DFT results

| Formula | Symmetry | Case | measured | Method | Remark | Theoretical smallest direct gap [eV] |
|---|---|---|---|---|---|---|
| MgCl2 | P42/mnm | - | MgCl2 (R-3m): band gap 9.2 eV | HSE06@PBE | - | 5.949 |
| cubic cesium cadmium chloride | - | - | CsCdCl3 (P63/mmc): optical gap 4.75 eV (optical absorption) | PBE+D3 | - | 2.057 |
| C5Si4Sn | P3m1, trigonal | 1.5 GPa | - | HSE06@PBE | - | 3.209 |
| Al2LuO6Y | R32, rhombohedral | - | - | HSE06@PBE | - | 7.341 |
| SrZrO3 | Imma | -0.8% biaxial strain in the (001) plane | - | HSE06@PBE | - | 5.570 |
| rutile germanium dioxide | P4_2/mnm, tetragonal | - | band gap 4.68 eV (rutile) | GGA-PBE | - | 1.369 |
| CdSeTeZn | P3m1, trigonal | - | - | GW (G₀W₀@PBE) | - | 1.450 |
| indium monosulfide | - | nanosheet, uniaxial strain of +0.75% in the sheet plane, transverse to the shortest primitive vector | - | GGA-PBEsol | - | 1.639 |
| ReNCl4 | I4 | +2.4% uniaxial strain along [001], other dimensions held | - | HSE06@PBE | - | 2.318 |
| 2H-tungsten disulfide | P6_3/mmc, hexagonal | - | smallest direct gap 1.97 eV (spectroscopic ellipsometry) | SCAN | - | 1.843 |
| AlGa3N4 | P3m1, trigonal | - | AlGa3N4 (alloy, P63mc): band gap 3.95 eV (film, 106 nm, 300 K, spectroscopic ellipsometry) | HSE06@PBE | - | 3.386 |
| AlGaN2 | Pmn2_1, orthorhombic | 6 GPa | - | HSE06@PBE | - | 4.532 |
| chalcopyrite beryllium silicon nitride | - | - | - | GGA-PBE | - | 3.564 |
| cubic ceria | - | - | smallest direct gap 3.37 eV (fluorite, powder, diffuse reflectance) | r²SCAN | - | 2.257 |
| Ga3InP4 | R3m, rhombohedral | - | - | GW (G₀W₀@PBE) | - | 1.682 |
| Ge3S3Sb2Te3 | Cm, monoclinic | biaxially strained by +1.5% in the (100) plane | - | r²SCAN | - | 0.678 |
| BiScS3 | R3c | at 0.5 GPa | - | GGA-PBEsol | - | 1.549 |
| Al2Ga2O8Si | C2/m, monoclinic | -0.8% axial strain in the [100] direction | - | DFT-LDA | - | 3.416 |
| sodium hexafluorobismuthate | Fm-3m, cubic | - | - | GW (G₀W₀@PBE) | - | 6.975 |
| polar orthorhombic zirconia | - | biaxially strained by -3.6% in the (100) plane | unstrained ZrO2 (monoclinic, P21/c): smallest direct gap 5.3 eV (electron energy loss spectroscopy) | HSE06@PBE | - | 5.667 |
| tetragonal barium titanate | - | biaxially strained by -3% in the (100) plane | unstrained BaTiO3 (tetragonal, P4mm): smallest direct gap 3.05 eV (single crystal, 298 K, from k^2 extrapolation, optical absorption edge) | B3LYP | - | 3.701 |
| AlAs3GaIn | Cm, monoclinic | - | - | HSE06@PBE | - | 0.875 |
| titanium dioxide-II | - | - | TiO2 (anatase, I41/amd): smallest direct gap 3.5 eV | GLLB-SC | - | 4.884 |
| BiHf2KO6 | Pmm2, orthorhombic | +3% axial strain in the [010] direction | - | GGA-PBE | - | 3.131 |
| BaO6SnSrZr | F-43m, cubic | under biaxial strain of +2.4% in the (001) plane, other dimensions fixed | - | HSE06@PBE | - | 5.561 |
| thallium tantalum selenide | I-43m, cubic | with the lattice vectors of Tl3VSe4 | - | r2SCANh | - | 2.593 |
| O4SiSn | Cmmm, orthorhombic | under biaxial strain of -3% in the (001) plane, other dimensions fixed | - | HSE06@PBE | - | 4.912 |
| LuO7ScSi2 | C2, monoclinic | applied [010]–[001] shear of +3.6% | - | HSEsol | - | 6.616 |
| Ba3SrTe4 | Pm-3m, cubic | - | - | r²SCAN | - | 2.039 |
| AlAs5B4 | R3m, rhombohedral | - | - | GGA-PBE | doubtful: the gap is so narrow that the bands may be crossed or inverted | 0.902 |
| zinc-blende InP | F-43m | - | band gap 1.34 eV (298 K) | DFT-LDA | - | 0.510 |
| C4GeSi3 | P3m1, trigonal | biaxially strained by -0.5% in the (0001) plane | - | HSE06@PBE | - | 4.381 |